{"compound": "HfScSrBaO6", "space_group": "F-43m, #216", "method": "AM05", "mean density of states in a window of roughly ±0.2 eV centred on EF [states/eV per atom]": 0.648}
{"compound": "Pb4MgS3Se2", "space_group": "R3m, #160", "method": "r2SCAN meta-GGA", "electron effective mass [m₀]": 0.92}
{"compound": "AgAlTiSe4", "space_group": "I-4", "method": "r2SCAN meta-GGA", "electron effective mass [m₀]": 1.03}
{"compound": "CaSF6", "space_group": "C2/m, #12", "method": "HSE06+BSE", "EB of the lowest-lying direct exciton [eV]": 1.704, "optical gap (lowest bright exciton) [eV]": 3.692, "strong optical absorption onset E_onset at 10 μm⁻¹ [eV]": 3.547, "reflectivity R(λ = 589 nm) [%]": 7.248, "refractive index at a wavelength of 589 nm": 1.737}
{"compound": "Cs2PtAs2", "space_group": "Cmcm", "method": "HSE06 hybrid DFT", "calculated band gap [eV]": 1.54}
{"compound": "Ni2InBi", "space_group": "P4mm", "method": "HSE06 hybrid DFT", "mean density of states in a window of roughly ±0.2 eV centred on EF [states/eV per atom]": 0.320, "mean Fermi speed [10⁵ m/s]": 7.019}
{"compound": "Al4W", "space_group": "I4/m, #87", "method": "r2SCAN meta-GGA", "mean atomic volume [Å3/atom]": 15.1}
{"compound": "Ir2SbAsS2", "space_group": "P2_1, #4", "system": "+6.75% [100]/[010] shear strain", "method": "DFT (PBEsol)", "remark": "doubtful", "electron effective mass [m₀]": 0.42}
{"compound": "CuAuO2", "space_group": "R-3m, #166", "method": "HISS+SOC", "calculated band gap [eV]": 0.00}
{"compound": "SrFeCr2O8", "space_group": "P-3m1", "system": "+1% uniaxial strain along [11-20]", "method": "HSE06 hybrid DFT", "mean density of states in a window of roughly ±0.4 eV centred on EF [states/eV per atom]": 0.148, "spin polarization around the Fermi energy [%]": -100, "maximum site-projected spin moment [μB]": 4.053}
{"compound": "SnNi2La2SiP2", "space_group": "P4mm, #99", "method": "PET-OMat-S (machine-learned potential)", "bulk modulus B [GPa]": 79}
{"compound": "HfSnSeTe3", "space_group": "Pm", "method": "DFT (PBEsol)", "mean density of states in a window of roughly ±0.2 eV centred on EF [states/eV per atom]": 0.288}
{"compound": "FeLaO3", "space_group": "Imma, #74", "system": "biaxially strained by +1.6% in the (001) plane", "experiment": "unstrained FeLaO3 (Pnma): volume 12.14 Å³/atom (275 K, diffraction)", "method": "HSE06 hybrid DFT", "mean atomic volume [Å3/atom]": 12.4}
{"compound": "PdNb", "space_group": "P4/nmm, #129", "method": "SCAN", "heat of formation [eV/atom]": -0.34}
{"compound": "Sn2Ga3PdMg3", "space_group": "P-62m, #189", "method": "PET-MAD-S 1.6 (machine-learned potential)", "heat of formation [eV/atom]": -0.24}
{"compound": "NbTaAs2", "space_group": "Imm2, #44", "system": "biaxially strained by +1.2% in the (001) plane", "method": "DFT (PBEsol)", "strain energy [meV/atom]": 4.888, "average of the two in-plane principal stresses (tension taken as positive) [GPa]": 4.000}